First-principles data

MnScTiO4 in Imma was studied in r²SCAN, where its calculated density equals 4.28 g/cm³, its energy relative to the most stable decomposition products equals 60 meV/atom and its crystal binding energy relative to isolated atoms equals 6.37 eV per atom.
Within HSE06, Sc2(SeO3)3 in P6_3/m is found to have a calculated VBM–CBM gap of 5.78 eV.
Within r2SCAN+rVV10, CuAu-ordered InAlAs2 in P-4m2 is found to have a cell volume per atom of 25.2 Å³ per atom.
When Na2ZrCl6 (P-3m1) is measured, the density is 2.34 g/cm³. Na2ZrCl6 in P4_2/mnm was studied in r2SCAN+rVV10, where its calculated density equals 2.49 g/cm³ and its crystal binding energy relative to isolated atoms equals 3.97 eV per atom.
The (001) surface of BaIr2Al2 in P4/nmm was studied in r2SCAN+rVV10, where its surface energy γ equals 0.31 J/m2.
Within r2SCANh, Ag48PbS23 in Amm2 is found to have a magnetization M of 0.00 Bohr magnetons per atom.
Ag3CdAl2 in P3m1 was studied in r²SCAN, where its calculated density equals 7.83 g/cm³, its crystal binding energy relative to isolated atoms equals 2.81 eV per atom and its D(E_F) equals 0.235 per eV per atom.
Experimentally, Co2NbAl (L2_1, Fm-3m) has a saturation moment per atom of 0.338 μB. Experimentally, Co2NbAl (Fm-3m) has an ordered moment of 0.67 μB (for Co). Within r²SCAN, Co2NbAl in P63/mmc is found to have a largest site-resolved magnetic moment of 1.26 μB, a μ_0M_s of 0.00 T, an absolute spin polarisation at the Fermi level of 0.00 % and an energy change from FM to the most stable non-FM ordering of -73 meV per magnetic atom.
Within r²SCAN, Zr8ON8 in P3m1 is found to have a ΔE_f of -1.95 eV per atom.
CsAgHfTe2S in P2_1/m (elements: metals) was studied in r2SCAN+rVV10 (remark: another defect is cheaper), where its minimum anti-site pair energy equals 1.88 eV.
Li3NiFeSc3O8 in C2 was studied in r2SCAN+U, where its shear elastic modulus equals 89 GPa and its Young's modulus equals 220 GPa.
Within r²SCAN, In2TaNbO6 in Imm2 is found to have a magnetization M of 0.00 Bohr magnetons per atom.
The (100) surface of Ni2Zn3Sn in Fd-3m was studied in RPBE (remark: relaxed again to a volume 9% larger than its try's), where its E_ad of H using RPBE equals -0.34 eV.
KMo6S12 in P-1 was studied in r²SCAN, where its ΔE_f equals -0.92 eV per atom.
Within PBEsol, YPtPb in F-43m is found to have a ΔE_f of -0.83 eV per atom.
Within r²SCAN, GdTi4C2O4 in P2/m (remark: the magnetic order is undecided) is found to have a magnetization M of 0.63 Bohr magnetons per atom.